First-principles data

Nb2CSi in P6_3/mmc, (11-20)-oriented surface, d_slab = 6.4 Å by r2SCAN+D3(BJ)+SOC -> density of states within about 0.2 eV of the Fermi level 0.473 states/eV per atom
SrMgTiPt2 in I-4m2 by SevenNet-l3i5 (machine-learned potential) -> lowest optical phonon at the zone centre (negative if imaginary) 66.51 cm⁻¹
In4Hf3O12 in P1 by r2SCAN -> density 8.496 g/cm³, mean distance to the nearest neighbour 2.077 Å, lattice constant a 6.198 Å, lattice constant b 6.256 Å, lattice constant c 6.263 Å, mean distance from Hf to its 6 nearest neighbours 2.107 Å
M'-YTaO4 in P2/c, Ru substituting for Ta, 1 in 4 by DD-RSH-CAM -> calculated widest gap near the Fermi level 4.594 eV, calculated gap between filled and empty levels 4.594 eV, net spin moment of the cell 3 μB [experiment: YTaO4 (P2/c): optical gap = 5.1 eV (at an unstated temperature, from absorption and luminescence, on a powder)]
Li5PbNb2O8 in P2, middle dopant–dopant configuration by TM (remark: doubtful: it includes the strain energy of another functional's geometry) -> interaction energy of the pair (negative for attraction) -0.838 eV
Hf4TiS10 in P-3m1, neutral S vacancy (site 2 of 5), 45-atom cell by rVV10 (remark: doubtful) -> calculated widest gap near the Fermi level 0.729 eV
PtNiCuAl3 in P3m1, cadmium substitutional on copper (Cd_Cu), 1/6 substitution by PBEsol -> substitution energy 1.62 eV
ScAgZn2 in F-43m, Mg substituting for Ag, 1 in 8 by r2SCAN -> substitution energy 0.33 eV
Ti4AlSiN2 in P-6m2 by r2SCAN -> density of states within about 0.2 eV of the Fermi level 0.439 states/eV per atom
silicon(IV) selenide (SiSe2) in Ibam by rev-vdW-DF2 -> calculated widest gap near the Fermi level 1.345 eV, calculated gap between filled and empty levels 1.345 eV [experiment: SiSe2 (phase not stated): band gap = 2.4 eV]
Cd3Zn2S5 in C2, (100)-oriented surface, d_slab = 13.4 Å by HSE06 -> surface energy 0.84 J/m2
Pt3CuAl6 in P3m1, neutral Cu-on-Al antisite (site 5 of 6), 40-atom cell by r2SCAN -> density of states within about 0.4 eV of the Fermi level 0.191 states/eV per atom
SrSnZnSb2 in Cmc2_1 by r2SCAN -> formation energy -0.47 eV/atom
Re3MoO12 in Pmmm, niobium substitutional on rhenium (Nb_Re) (site 1 of 2), 1/6 substitution by PBEsol -> density of states within about 0.4 eV of the Fermi level 0.169 states/eV per atom
HfZrPt12Ag2 in I4/mmm by r2SCAN -> density of states within about 0.4 eV of the Fermi level 0.756 states/eV per atom
Mg2SiO4 in Cmc21, Ru substituting for Si, 1 in 6 by BLYP -> net spin moment of the cell 1.999 μB
Cd2HgTe3 in Cmc2_1 by revTPSS -> calculated band gap 0.41 eV
Ti3Cu2Ga in P4/mmm, Hg substituting for Ga, 1 in 4 by MS-PBEl -> density of states within about 0.4 eV of the Fermi level 1.079 states/eV per atom
Sr2Zn2As3 in C2/m, mercury substitutional on zinc (Hg_Zn) (site 1 of 2), 1/12 substitution by optB88-vdW (remark: doubtful: it includes the strain energy of another functional's geometry) -> substitution energy 0.33 eV
Pt5In3 in Pbam by GAM -> density of states within about 0.4 eV of the Fermi level 0.360 states/eV per atom
Hf4SnS10 in C2/m by PET-OMAD-S+D3(BJ) (machine-learned potential) (remark: without LO-TO splitting) -> highest zone-center phonon 338 cm-1
D03 Fe3Ga in Fm-3m, Ni substituting for Ga, 12.5% Ni by optB88-vdW -> density of states within about 0.4 eV of the Fermi level 1.084 states/eV per atom, spin polarisation near the Fermi level -27.30 %, net spin moment of the cell 48.82 μB, largest spin moment on one atom 2.318 μB
Ag4Hg2Ge2PS7 in C2, middle pair by PET-OMAD-S (machine-learned potential) -> interaction energy of the pair (negative for attraction) 0.137 eV
SrHgPb in P63mc, (11-20) surface, 10.0 Å film by rev-vdW-DF2 -> electron affinity 3.47 eV